Simulation summary

Crystal & Space group & Case & Method & Remark & Result & observed \\
\hline
Ba2Ag5BiSe3S3 & Cm & - & DFT-PBEsol & - & longitudinal wave velocity of the polycrystalline aggregate 3.488 km s⁻¹; polycrystalline transverse sound velocity 1.716 km s⁻¹; ΘD (elastic) 199.6 K & - \\
VNi5 & P4/mmm & - & hybrid DFT (HSE06) & - & theoretical Eg 0.0 eV & - \\
Ba2Cu3AgO4 & C2/m & +1% uniaxial strain along [010] & DD-RSH-CAM+SOC & - & theoretical lowest direct bandgap 3.610 eV & - \\
Sr2AlO4 & I4/mmm & - & HSE12s & - & incompressibility 125 GPa & - \\
K2LiAs & R3m & - & WC & - & enthalpy of formation -0.4 eV atom⁻¹ & - \\
Zr-V-W compound ZrV5W2 & I4/mmm & - & r²SCAN+SOC & - & average DOS within approximately ±0.2 eV of the Fermi level 1.496 states/eV per atom & - \\
Y2O2Se (yttrium oxyselenide) & P-3m1 & +2.4% biaxial strain in the (0001) plane & DFT-PBEsol & - & cell volume per atom 17 Å³ per atom & - \\
SnS2 (tin disulfide) & Fd-3m & - & MACE-MPA-0 (machine-learned potential) & without LO-TO splitting & highest optical phonon frequency at Γ 316 cm-1 & SnS2 (P-3m1): highest zone-centre phonon 339 cm⁻¹ (single crystal, room-temperature far-infrared reflectivity) \\
ZrSn2SiO8 & Cmm2 & - & DFT (r2SCAN) & - & theoretical lowest direct bandgap 2.760 eV & - \\
Mg5ZnO6 & P4/mmm & at 1.5 GPa & DFT (r2SCAN) & - & cell length a 2.969 Å; lattice constant c 12.59 Å; theoretical density 4.231 g cm⁻³; average distance from each atom to its closest neighbor 2.089 Å; minimum first-shell distance around Zn 2.100 Å; d_max from Zn to its first coordination shell 2.133 Å & - \\
La-Er-In compound LaEr2In & P4/mmm & - & DFT-PBEsol & - & largest local magnetic moment (spin contribution) 2.464 Bohr magnetons & - \\
BTaO4 & F-43m & - & DFT-PBEsol & doubtful & reciprocal of the direction-averaged inverse hole effective mass 1.860 m_e & - \\
ordered Sc0.5Ga0.5N & R3m & - & DFT-PBEsol & - & theoretical Eg 2.2 eV & - \\
lithium gold cobalt oxide Li2AuCoO4 & Pm & - & DFT-PBEsol & - & net spin moment 0.0 μ_B/atom & - \\
Be5STe4 & Imm2 & - & PET-OMAD-S (machine-learned potential) & - & Hill-averaged shear modulus GH 42.34 GPa; Hill-averaged Young's modulus 103.8 GPa; νH 0.226; longitudinal wave velocity of the polycrystalline aggregate 4.992 km s⁻¹; polycrystalline transverse sound velocity 2.971 km s⁻¹; ΘD (elastic) 358.7 K & - \\
Nb-Pt-Al compound NbPtAl2 & P4/mmm & -0.75% uniaxial strain along [001] & DFT (r2SCAN) & - & cell volume per atom 16 Å³ per atom & - \\
PbBe4SSe4 & I-4m2 & - & PET-MAD-S 1.6 (machine-learned potential) & - & frequency of the lowest Γ-point optical mode (negative values denote imaginary frequencies) 26.72 cm-1 & - \\
PbBrI & R-3m & at 1 GPa & DFT (LDA) & - & theoretical Eg 1.7 eV & - \\
InGa2B2P5 & R3m & - & DFT-PBEsol & - & cell volume per atom 17 Å³ per atom & - \\
rubidium magnesium antimonide RbMgSb & P4/nmm & at 1.5 GPa & DFT (r2SCAN) & - & frequency of the lowest Γ-point optical mode (negative values denote imaginary frequencies) 66.60 cm-1; mean high-frequency relative permittivity 6.516; directionally averaged long-wavelength refractive index 2.553 & - \\
CaB2C2 & Pnnm & - & DFT (LDA) & - & cell volume per atom 11 Å³ per atom & - \\
half-Heusler ZrPtPb & - & - & DFT-PBEsol & - & enthalpy of formation -0.8 eV atom⁻¹ & - \\
ordered ZnSn0.5Si0.5N2 & I-4 & - & hybrid DFT (HSE06) & - & theoretical Eg 2.8 eV & - \\
Cu2Ga2Se3S & C2 & at 4 GPa & DFT-PBEsol & without LO-TO splitting & highest optical phonon frequency at Γ 350 cm-1 & - \\